DFT results

magnesium chromium vanadium selenide (MgCr2V2Se8) (Imm2), (110) surface plane
functional: DFT (r2SCAN)
surface energy: 0.28 J/m²

bismuth copper oxide (BiCuO2) (P21/m)
functional: HSE06 with spin-orbit coupling where it matters, at 300 K
density-of-states mass of the electrons in HSE06: 0.50 mₑ

Sc4GaS3 (I4/mmm)
functional: phonons alone in r²SCAN, at 300 K
mean free path of electrons at 300 K in r2SCAN: 11.5 nm

Er3AlC3 (Pmma)
functional: anisotropic Eliashberg theory in r²SCAN
superconducting temperature by anisotropic Eliashberg theory in r2SCAN: 0.1 K

intermetallic NpPd3 (Pm-3m)
functional: DFT (r2SCAN)
magnetic moment: 0.00 μB per atom

magnesium cyanamide (R-3m)
functional: hybrid DFT (HSE06)
lattice thermal conductivity in its best direction at 300 K by the Boltzmann equation in HSE06: 26.23 W/(m K)

Ga6SnTe10 (C2)
functional: DD-r²SCANH with spin-orbit coupling
calculated band gap: 1.20 eV

yttrium germanide (Y2Ge3) (Immm)
functional: DFT (r2SCAN)
formation energy: -0.80 eV per atom

MgGa2S4 (R-3m), bands: hse06, direction: fastest, kelvin: 300, field: 100, length: 50, height: 0.25
functional: ensemble Monte Carlo (on r²SCAN's valleys corrected by HSE06, with an input set by hand)
remark: with an input chosen by hand
maximum drift velocity of electrons: 1.436 10⁷ cm/s
field at which electrons reach 90% of their maximum velocity: 56 kV/cm
fall of the electrons' velocity between the field of its maximum and twice that field: 15 %
drift velocity of electrons at 100 kV/cm: 1.39 10⁷ cm/s
mean energy of electrons at 100 kV/cm: 0.205 eV
mean velocity of electrons over their first 50 nm at 100 kV/cm: 1.68 10⁷ cm/s

AgAlP2Se6 (C2)
functional: r²SCAN+rVV10
density: 4.72 g/cm³
energy above competing phases: -41 meV/atom
cohesive energy: 3.40 eV/atom

intermetallic GdPdBi (F-43m)
functional: the Hubbard-I limit (on PBEsol, with multiplets scaled to measurement)
f ion's valence in the Hubbard-I limit: 3
energy to bring an electron from the filled bands into the f shell, in the Hubbard-I limit: 4.9 eV

silver cadmium aluminum telluride (AgCdAlTe3) (I-42d), temperature: 300
functional: DFT (r2SCAN)
lattice thermal conductivity in its best direction at 300 K by the Boltzmann equation in r2SCAN: 1.86 W/(m K)
mean lattice thermal conductivity with one isotope of each element at 300 K by the Boltzmann equation in r2SCAN: 1.79 W/(m K)
share of the heat-carrying phonons' scattering that is by four-phonon collisions at 300 K by the Boltzmann equation in r2SCAN: 21.9 %
free path beyond which half of the heat is carried at 300 K by the Boltzmann equation in r2SCAN: 103.9 nm
lattice thermal conductivity along a at 300 K by the Boltzmann equation in r2SCAN: 1.86 W/(m K)
lattice thermal conductivity along b at 300 K by the Boltzmann equation in r2SCAN: 1.86 W/(m K)

Mg3TeSe2 (Cmc21), temperature: 600, bands: hse06, carriers: holes, doping: 19
functional: r²SCAN's bands fitted to HSE06's (with spin-orbit coupling)
band gap of the bands used, in HSE06 with spin-orbit coupling: 3.25 eV

rutile iron(II) fluoride
functional: r²SCAN+U
remark: without scattering by spins
lattice thermal conductivity along a at 300 K by the Boltzmann equation in r2SCAN+U: 8.05 W/(m K)
lattice thermal conductivity along b at 300 K by the Boltzmann equation in r2SCAN+U: 8.05 W/(m K)
lattice thermal conductivity along c at 300 K by the Boltzmann equation in r2SCAN+U: 11.24 W/(m K)
lattice thermal conductivity in its best direction at 300 K by the Boltzmann equation in r2SCAN+U: 11.24 W/(m K)
mean lattice thermal conductivity with one isotope of each element at 300 K by the Boltzmann equation in r2SCAN+U: 9.13 W/(m K)

intermetallic Rh13Pt3 (Amm2), wavelength: 532, thickness: 10
functional: DFT (PBEsol)
least plasma energy over polarisations: 7.07 eV
ratio of the second-greatest to the greatest of the three principal plasma energies: 0.99
reflectance at 532 nm: 81 %
plasmonic quality −ε1/ε2 at 532 nm: 1.35
lightness L*: 92
redness a*: 0.00

calcite-type ScBO3 (R-3c)
functional: hybrid DFT (HSE06)
lattice thermal conductivity along a at 300 K by the Boltzmann equation in HSE06: 18.79 W/(m K)
lattice thermal conductivity along b at 300 K by the Boltzmann equation in HSE06: 18.79 W/(m K)
lattice thermal conductivity along c at 300 K by the Boltzmann equation in HSE06: 17.70 W/(m K)
free path beyond which half of the heat is carried at 300 K by the Boltzmann equation in HSE06: 31.8 nm
mean lattice thermal conductivity with one isotope of each element at 300 K by the Boltzmann equation in HSE06: 18.63 W/(m K)
share of the heat-carrying phonons' scattering that is by four-phonon collisions at 300 K by the Boltzmann equation in HSE06: 5.0 %
experiment: thermal conductivity = 23 W/(m K) (along c, 300 K, absolute steady-state longitudinal heat flow)

ordered AgIn0.5Al0.5Se2 (I-4)
functional: Boltzmann equation in r²SCAN+rVV10
share of the lattice thermal conductivity that is tunnelling between modes in r2SCAN with dispersion forces at 300 K: 23.78 %
ratio of the best direction's lattice thermal conductivity to the worst's at 300 K by the Boltzmann equation in r2SCAN: 1.23
lattice thermal conductivity in its worst direction at 300 K by the Boltzmann equation in r2SCAN: 0.44 W/(m K)
mean width of the phonons, as a share of their frequency, in r2SCAN with dispersion forces at 300 K: 6.0 %
mean lattice thermal conductivity at 300 K by the Boltzmann equation in r2SCAN: 0.50 W/(m K)

potassium sodium manganese oxide (K2NaMnO4) (Fddd)
functional: r²SCAN+U, with HSE06's ε∞
highest vibration at Γ, with the longitudinal shift: 863 cm⁻¹

hafnium gallium carbide (Hf3GaC) (Cmcm)
functional: DFT (r2SCAN)
formation energy: -0.77 eV per atom

titanium selenide (TiSe5) (Cmcm)
functional: r²SCAN, intrinsic part, bands filled at 300 K
spin Hall conductivity in r2SCAN with the spin along its own flow: 281 ħ/e S/cm
spin Hall conductivity in r2SCAN: 189 ħ/e S/cm

HgSiN2 (Pna21)
functional: strained cells' levels (r²SCAN, without spin-orbit coupling)
electrons' deformation potential: 3.9 eV

PtSi3P2 (P1)
functional: DFT (r2SCAN)
volume: 17.1 Å³ per atom

ordered ZnTe0.8Se0.2 (P3m1)
functional: r²SCAN+rVV10
magnetic moment: 0.00 μB per atom

pyrite-type Ir3Te8 (R-3)
functional: r²SCAN+rVV10
calculated band gap: 0.00 eV

(121)-oriented scandium(III) selenide surface (Pnma)
functional: r²SCAN+rVV10
ionization energy: 5.92 eV

zinc gallium telluride (I-4), temperature: 300
functional: Boltzmann equation in PET-MAD, on a structure that the potential relaxed and DFT didn't
share of the lattice thermal conductivity that is tunnelling between modes at 300 K by the Boltzmann equation in a learned potential: 0.67 %
share of the heat-carrying phonons' scattering that is by four-phonon collisions at 300 K by the Boltzmann equation in a learned potential: 7.5 %
free path beyond which half of the heat is carried at 300 K by the Boltzmann equation in a learned potential: 99.2 nm
lattice thermal conductivity along a at 300 K by the Boltzmann equation in a learned potential: 5.79 W/(m K)
lattice thermal conductivity along b at 300 K by the Boltzmann equation in a learned potential: 5.79 W/(m K)
lattice thermal conductivity along c at 300 K by the Boltzmann equation in a learned potential: 6.80 W/(m K)

PS2 (P21)
functional: r²SCAN+rVV10
volume: 22.2 Å³ per atom

magnesium hydroxyfluoride (Pnma)
functional: DFT (r2SCAN)
bulk modulus: 75 GPa

PdCrF6 (P-1)
functional: r²SCAN+U
calculated band gap: 0.79 eV

scandium sulfide (Sc5S7) (C2/m)
functional: r²SCAN, from the optical spectrum
plasma energy of the free electrons: 2.05 eV

Ag4Zn3Al2 (P-1)
functional: linear response in r²SCAN
electron-phonon coupling λ in r2SCAN: 0.28

gadolinium zirconium oxide (Gd2ZrO5) (C2/c)
functional: DFT (r2SCAN)
formation energy: -3.69 eV per atom